{"formula": "wolframite-type MgWO4", "sg": "P2/c", "experimental value": "volume 11.00 Å³/atom (diffraction)", "xc": "PET-OMat-S+D3(BJ) (machine-learned potential)", "mean atomic volume [Å³ per atom]": 11.2}
{"formula": "Ag5FBr4", "sg": "I4/mmm", "xc": "GGA-PBE", "mean atomic volume [Å³ per atom]": 25.0}
{"formula": "FePtPdNi", "sg": "Cmmm", "xc": "PET-OMat-S (machine-learned potential)", "mean atomic volume [Å³ per atom]": 13.6}
{"formula": "ordered Sc0.875In0.125N", "sg": "C2/m", "case": "(010) plane strained biaxially by +0.5%", "xc": "PET-MAD-S 1.6 (machine-learned potential)", "mean atomic volume [Å³ per atom]": 11.5}
{"formula": "ordered TaAs0.5P0.5", "sg": "P-6m2", "case": "+3% [11-20] uniaxial strain", "xc": "r2SCAN meta-GGA", "mean atomic volume [Å³ per atom]": 16.8}
{"formula": "ordered Sn0.75Si0.25C", "sg": "P-43m", "case": "(001) plane strained biaxially by -1.2%", "xc": "PET-OMat-S (machine-learned potential)", "mean atomic volume [Å³ per atom]": 14.5}
{"formula": "AlCu", "sg": "Pmmn", "experimental value": "AlCu (C2/m): volume 14.03 Å³/atom (diffraction)", "xc": "EAM (force field)", "remark": "doubtful: it relaxed to a cell whose proportions differ from the given one's by over 8%", "mean atomic volume [Å³ per atom]": 14.5}
{"formula": "SrZrO2I2", "sg": "P4mm", "xc": "SevenNet-0+D3(BJ) (machine-learned potential)", "mean atomic volume [Å³ per atom]": 22.6}
{"formula": "LaScIr4", "sg": "F-43m", "xc": "GGA-PBEsol", "mean atomic volume [Å³ per atom]": 17.6}
{"formula": "HgCr2S4", "sg": "Fd-3m", "xc": "GGA-PBEsol", "mean atomic volume [Å³ per atom]": 18.8}
{"formula": "ordered Si1.5Ge1.5N4", "sg": "Pm", "xc": "CHGNet 0.3.0 (machine-learned potential)", "mean atomic volume [Å³ per atom]": 11.7}
{"formula": "8H-silicon carbide", "case": "(0001) plane strained biaxially by +1.6%", "experimental value": "unstrained SiC (8-layer polytype, P63mc): volume 10.34 Å³/atom (diffraction)", "xc": "GFN1-xTB (tight binding)", "mean atomic volume [Å³ per atom]": 11.6}
{"formula": "Pb2HfTiO6", "sg": "R3m", "case": "+1% biaxial strain in the (11-20) plane", "xc": "GGA-PBEsol", "mean atomic volume [Å³ per atom]": 13.3}
{"formula": "Ir3Ag2Cu", "sg": "P3m1", "xc": "GGA-PBE", "mean atomic volume [Å³ per atom]": 15.2}
{"formula": "selenium (Se)", "sg": "Pm-3m", "case": "(001) plane strained biaxially by +1.2%", "experimental value": "unstrained Se (P21/c): volume 28.47 Å³/atom (173 K, diffraction)", "xc": "GGA-PBE", "mean atomic volume [Å³ per atom]": 23.1}
{"formula": "In6S2Se3Te4", "sg": "Cm", "xc": "PBE+D3(BJ)", "mean atomic volume [Å³ per atom]": 29.0}
{"formula": "HgMgSeTe", "sg": "Pmm2", "xc": "GGA-PBE", "mean atomic volume [Å³ per atom]": 32.0}
{"formula": "vacancy-ordered double perovskite rubidium hexabromostannate", "sg": "Fm-3m", "xc": "GGA-PBEsol", "mean atomic volume [Å³ per atom]": 33.3}
{"formula": "Y3Si6N11", "sg": "P4bm", "case": "+1% [001] uniaxial strain", "xc": "GGA-PBE", "mean atomic volume [Å³ per atom]": 12.2}
{"formula": "AlB2N3", "sg": "C2/m", "xc": "r2SCAN+rVV10", "mean atomic volume [Å³ per atom]": 10.3}
{"formula": "rubidium auride (RbAu)", "sg": "Pm-3m", "case": "(001) plane strained biaxially by -1.5%", "experimental value": "unstrained RbAu (Pm-3m): volume 34.41 Å³/atom (293 K, diffraction)", "xc": "GGA-PBEsol", "mean atomic volume [Å³ per atom]": 32.1}
{"formula": "ordered Ga0.75Al0.25N", "sg": "P3m1", "case": "(10-10) plane strained biaxially by +1%", "xc": "PET-OMat-S (machine-learned potential)", "mean atomic volume [Å³ per atom]": 11.6}
{"formula": "monoclinic aluminum niobate", "case": "(100) plane strained biaxially by +4.5%", "xc": "PET-OMAD-S (machine-learned potential)", "mean atomic volume [Å³ per atom]": 12.4}
{"formula": "potassium hexabromoselenate (K2SeBr6)", "sg": "Fm-3m", "experimental value": "volume 30.91 Å³/atom (diffraction)", "xc": "PET-OMat-S (machine-learned potential)", "mean atomic volume [Å³ per atom]": 34.1}
{"formula": "YLu3Ni4Sb4", "sg": "P-43m", "case": "at p = 6 GPa", "xc": "MACE-MPA-0 (machine-learned potential)", "mean atomic volume [Å³ per atom]": 19.7}
{"formula": "Sc3GaO6", "sg": "R3", "xc": "r2SCAN meta-GGA", "mean atomic volume [Å³ per atom]": 11.2}
{"formula": "SnGe2O6", "sg": "C2", "case": "C2 atomic arrangement with 67% mixed pairs", "xc": "rigid-ion Morse (force field)", "mean atomic volume [Å³ per atom]": 18.2}
{"formula": "orthorhombic tridymite (silica)", "sg": "C222_1", "experimental value": "volume 15.08 Å³/atom (diffraction)", "xc": "r2SCAN+D3(BJ)", "mean atomic volume [Å³ per atom]": 14.4}
{"formula": "niobium carbide (NbC)", "sg": "P6_3mc", "case": "at p = 10 GPa", "experimental value": "NbC (Fm-3m) at ambient pressure: volume 11.16 Å³/atom (diffraction)", "xc": "GGA-PBE", "mean atomic volume [Å³ per atom]": 12.1}
{"formula": "tungsten digermanide (WGe2)", "sg": "I4/mmm", "case": "(100) plane strained biaxially by +0.5%", "xc": "GGA-PBEsol", "mean atomic volume [Å³ per atom]": 15.0}
{"formula": "cubic lead hafnate", "sg": "Pm-3m", "experimental value": "PbHfO3 (Pbam): volume 13.97 Å³/atom (diffraction)", "xc": "GGA-PBE", "mean atomic volume [Å³ per atom]": 14.3}
{"formula": "LaBiAl2O6", "sg": "P4/nbm", "xc": "GGA-PBEsol", "mean atomic volume [Å³ per atom]": 10.8}